DFT results

Compound  Space group  Case  Method  Remark  Result  experiment
Mg2CdTe3  #9  (010) surface, atoms: as cut, against: water  band alignment in G0W0 (on r2SCAN's bands)  -  E_vac − E_VBM at the G0W0 level 6.23 eV; electron affinity from one-shot GW 2.96 eV; G0W0 driving force for photocatalytic hydrogen evolution at pH 7 1.06 eV; depth of the G₀W₀ valence band maximum below the water oxidation level at pH 7 0.97 eV; lower of the HER and OER driving forces at pH 7 (G0W0) 0.97 eV  -
CaSn4Te5  #139  (110) surface  band alignment in G0W0 (on r2SCAN's bands)  about 0.8 eV more on a face of like energy  E_vac − E_VBM at the G0W0 level 4.51 eV; electron affinity from one-shot GW 3.88 eV; hole barrier height Φh from InP (G0W0, most stable facet) -1.48 eV; limiting band-offset barrier for carriers from InP (G₀W₀) -1.48 eV  -
KScS2  R-3m  (10-14) surface  band alignment in G0W0 (on r2SCAN's bands)  -  E_vac − E_VBM at the G0W0 level 5.82 eV; G0W0 electron affinity of the most stable surface 2.31 eV  -
chalcopyrite CdSiP2  -  (110) surface  band alignment in G0W0 (on r2SCAN's bands)  -  E_vac − E_VBM at the G0W0 level 6.20 eV; G0W0 electron affinity of the most stable surface 4.11 eV  -
Cs2W(O2)4  #14  (010) surface  band alignment in G0W0 (on r2SCAN's bands)  about 0.6 eV less on a face of like energy  E_vac − E_VBM at the G0W0 level 7.12 eV; G0W0 electron affinity of the most stable surface 1.63 eV  -
Bi3W2SbO12  #1  (110) surface  band alignment in G0W0 (on r2SCAN's bands)  a learned potential puts a cut that couldn't be used 0.09 J/m² lower  E_vac − E_VBM at the G0W0 level 7.04 eV; electron affinity from one-shot GW 3.90 eV; hole barrier height Φh from GaAs (G0W0, most stable facet) 1.31 eV; limiting band-offset barrier for carriers from GaAs (G₀W₀) 0.27 eV; G0W0 conduction band offset relative to GaAs for the most stable surface 0.27 eV  -
Na2Ca2(CO3)3  #38  (010) surface  band alignment in G0W0 (on r2SCAN's bands)  a learned potential puts a cut that couldn't be used 0.07 J/m² lower  E_vac − E_VBM at the G0W0 level 7.65 eV; G0W0 electron affinity of the most stable surface -0.58 eV  -
Lu2Se2S  #70  (100) surface  band alignment in G0W0 (on r2SCAN's bands)  -  E_vac − E_VBM at the G0W0 level 6.53 eV; G0W0 electron affinity of the most stable surface 3.90 eV  -
T2-MgAl2C2  P-3m1  (11-20) surface  band alignment in G0W0 (on r2SCAN's bands)  -  E_vac − E_VBM at the G0W0 level 5.51 eV; electron affinity from one-shot GW 2.72 eV  -
Tl2Te3  #9  (010) surface  band alignment in G0W0 (on r2SCAN's bands)  -  E_vac − E_VBM at the G0W0 level 5.05 eV; G0W0 electron affinity of the most stable surface 4.30 eV  -
Ga2MoO6  Pbcn  (100) surface  band alignment in G0W0 (on r2SCAN's bands)  -  E_vac − E_VBM at the G0W0 level 9.40 eV; electron affinity from one-shot GW 6.14 eV  -
Ba2Ta2O7  #63  (010) surface  band alignment in G0W0 (on r2SCAN's bands)  -  E_vac − E_VBM at the G0W0 level 8.49 eV; G0W0 electron affinity of the most stable surface 3.56 eV  -
CdZn2S3  #9  (010) surface  band alignment in G0W0 (on r2SCAN's bands)  -  E_vac − E_VBM at the G0W0 level 7.22 eV; G0W0 electron affinity of the most stable surface 4.07 eV  -
pyrochlore Tb2Ti2O7  -  (211) surface  band alignment in G0W0 (on r2SCAN's bands)  4f levels left out  E_vac − E_VBM at the G0W0 level 7.68 eV; electron affinity from one-shot GW 2.86 eV  -
Ba3SrTi4O12  #107  (310) surface  G₀W₀@r2SCAN, with the vacuum from r2SCAN  a learned potential puts a cut that couldn't be used 0.13 J/m² lower  E_vac − E_VBM at the G0W0 level 6.50 eV; electron affinity from one-shot GW 2.95 eV  -
ZB GaAs  -  (110) surface, against: water  G₀W₀@r2SCAN, with the vacuum from r2SCAN  -  E_vac − E_VBM at the G0W0 level 5.71 eV; electron affinity from one-shot GW 4.28 eV  ionisation energy 5.47 eV ((110) face), electron affinity 4.13 eV (single crystal, (110) face, 298 K, cleaved surface, from ionisation energy minus band gap)